KLaCrO3 in C2, +0.8% biaxial strain in the (001) plane by DFT-PBEsol => V/N 14.6 Å^3/atom
Mg2TiZrO6 in R3 by rigid-ion Morse (force field) (remark: without LO-TO splitting) => highest optical phonon frequency at Γ 794 cm-1
MgZnSi2N4 in P21, -0.75% biaxial strain in the (001) plane by DFT-PBEsol => V/N 10.4 Å^3/atom
ordered GeS1.75Se0.25 in R3m by SevenNet-l3i5 (machine-learned potential) (remark: without LO-TO splitting) => highest optical phonon frequency at Γ 320 cm-1
Ge6O in P-31m by DFT-PBEsol => calculated E_g 0.00 eV
Be3MgO4 in I-42m by DFT-r2SCAN => E_f -2.84 eV atom⁻¹
SiC in P6_3/mmc by DFT-PBE => V/N 8.5 Å^3/atom; vs experimental value: SiC (R3m): volume = 10.33 Å³/atom (diffraction)
β′-MgAg by DFT-PBEsol => single-crystal elastic constant C44 56.23 GPa, polycrystalline Poisson's ratio ν (Hill average) 0.310, polycrystalline P-wave velocity 4.319 km/s, speed of sound (shear waves, polycrystal) 2.266 km/s, elastic-constant Debye temperature T_D 289.7 K; vs experimental value: C44 = 49.4 GPa (beta', single crystal, 200 K)
Ru3Ga4 in C2/m by DFT-PBEsol => a-axis length 11.64 Å, length of lattice vector b 4.067 Å, c lattice constant 5.098 Å, density 8.540 g/cm^3, nearest-neighbor distance averaged over all atoms 2.514 Å, angle between the a and c axes of the conventional cell 110.3 °
Ta2VMn in P2/m, (001) in-plane biaxial strain of +2% by DFT-PBE => longest Mn–X distance (X = first-shell neighbor) 3.165 Å, out-of-plane strain ε_⊥ for the (001) orientation -1.902 %
Sr2AlNbO6 in P4/mmm by DFT-PBE (remark: doubtful: it includes the strain energy of another functional's geometry) => E_f -2.89 eV atom⁻¹
Li3ScAs2Mo2O14 in P-1 by r2SCAN0 => calculated E_g^dir 5.456 eV
Ag2V2O3Se3 in R3, pressurized to 4 GPa by SevenNet-0 (machine-learned potential) => V/N 16.3 Å^3/atom
ordered In0.5Al1.5O3 in Cm, (001) in-plane biaxial strain of +1% by DFT-PBE => electron effective mass m* 0.33 m_0
cubic Laves phase CaNi2 by vdW-DF-cx => near-Fermi-level density of states (DOS, window half-width ≈ 0.2 eV) 0.874 states/eV per atom
τ-MnAl in P4/mmm by DFT-PBEsol => bulk modulus B 147 GPa
BaCaHf2O6 in P4/mmm by DFT-PBE => electron effective mass m* 0.48 m_0
ordered Sn0.5625Si0.4375 in Cm by DFT-PBEsol => V/N 27.7 Å^3/atom
Zr2MoCN2 in P3m1 by LAK (remark: doubtful: it includes the strain energy of another functional's geometry) => E_f -1.09 eV atom⁻¹
MgZnSi2O6 in Pmc2_1, fixed MgZnGe2O6 cell by HSE06@PBE => calculated E_g^dir 4.634 eV
MnGa in P4/mmm, on the lattice of TiGa by DFT-r2SCAN => near-Fermi-level density of states (DOS, window half-width ≈ 0.2 eV) 0.591 states/eV per atom, Fermi-surface average of v_F 5.166 10⁵ m/s, spin polarization near the Fermi level -41.52 %, max. atomic spin moment m_s 3.686 Bohr magnetons
Ta2NbWCo12 in I4/mmm by DFT-PBEsol => calculated E_g 0.00 eV
2H-NbTe2 by vdW-DF-C09 => near-Fermi-level density of states (DOS, window half-width ≈ 0.2 eV) 1.045 states/eV per atom, G_VRH 25.68 GPa, Hill Young's modulus E_H 65.09 GPa, single-crystal elastic constant C11 101.0 GPa, single-crystal elastic constant C12 37.45 GPa, single-crystal elastic constant C13 19.63 GPa
MnPtNi2 in Pmm2 by SevenNet-0 (machine-learned potential) => V/N 12.5 Å^3/atom